YSi2NbO8 (space group I-4) / vdW-DF-C09 (remark: doubtful: it includes the strain energy of another functional's geometry) / ΔE_f: -3.11 eV per atom
cesium mercury sulfide Cs2HgS2 (space group I4/mmm) / r2SCAN meta-GGA / ΔE_f: -1.03 eV per atom
CaZnPH (space group R-3m) / HSE06 hybrid DFT / ΔE_f: -0.78 eV per atom
Pd6CuNiZn4 intermetallic (space group I4/mmm) / r²SCAN+rVV10 (remark: doubtful: a missing or small moment may come from starting with too little spin, or none) / ΔE_f: -0.42 eV per atom
Sr3CaAu (space group Pm-3m) / rSCAN / ΔE_f: -0.33 eV per atom
tin rhenium sulfide SnReS4 (space group Cm) / HSE06 hybrid DFT (remark: doubtful: it includes the strain energy of another functional's geometry) / ΔE_f: -0.20 eV per atom
B3Sb2P (space group Cmc2_1) / r²SCAN-L / ΔE_f: 0.10 eV per atom
copper hafnium arsenide CuHf2As3 (space group P-4m2) / WC / ΔE_f: -0.69 eV per atom
Ga2Al3PSb4 (space group R3m) / rSCAN (remark: doubtful: it includes the strain energy of another functional's geometry) / ΔE_f: -0.30 eV per atom
CuAgAl2C2O2Cl8 (space group P1) / r²SCAN+rVV10 (remark: doubtful: it includes the strain energy of another functional's geometry) / ΔE_f: -1.24 eV per atom
zirconium niobium molybdenum nitride ZrNbMoN3 (space group P-3m1) / GGA-PBEsol / ΔE_f: -1.15 eV per atom
BaLaScHfO6 (space group R3) / r²SCAN+D3(BJ) / ΔE_f: -3.64 eV per atom
MgZnGeO4 (space group Imma) / MACE-MPA-0+D3(BJ) (machine-learned potential) / ΔE_f: -2.16 eV per atom
SnSi9 (space group I-4) / MS1 / ΔE_f: 0.06 eV per atom
Nb3Mo5 intermetallic (space group Amm2) / GGA-PBEsol / ΔE_f: -0.09 eV per atom
InPd intermetallic (space group P6_3/mmc) / r²SCAN-L / ΔE_f: -0.46 eV per atom; vs measured: InPd (Pm-3m): formation enthalpy = -122.8 kJ/mol, or -0.6364 eV/atom (powder, 320 K, liquid-tin solution calorimetry)
Sc2Ti4C3 (space group C2/m) / DFT-LDA / ΔE_f: -0.62 eV per atom
Ta2CrCu intermetallic (space group Fm-3m) / DFT-LDA / ΔE_f: 0.14 eV per atom
Ca4PNBr2 (space group P2/m) / GGA-PBEsol / ΔE_f: -1.54 eV per atom
titanium tantalum boride Ti2TaB6 (space group P6/mmm) / DFT-LDA / ΔE_f: -1.03 eV per atom
nickel germanide Ni2Ge (space group P6_3/mmc) / r²SCAN+rVV10 / ΔE_f: -0.25 eV per atom; vs measured: Ni2Ge (Pnma): formation enthalpy = -110.1 kJ/mol
Rb3LaCl6 (space group C2/m) / SevenNet-0 (machine-learned potential) / ΔE_f: -2.24 eV per atom
tantalum titanium carbide TaTiC2 (space group Pmmn) / rSCAN (remark: doubtful: it includes the strain energy of another functional's geometry) / ΔE_f: -0.96 eV per atom
antifluorite Na2S (space group Fm-3m) / PET-MAD-S 1.6+D3(BJ) (machine-learned potential) / ΔE_f: -1.36 eV per atom; vs measured: formation enthalpy = -372 kJ/mol, or -1.29 eV/atom (cubic, 298 K)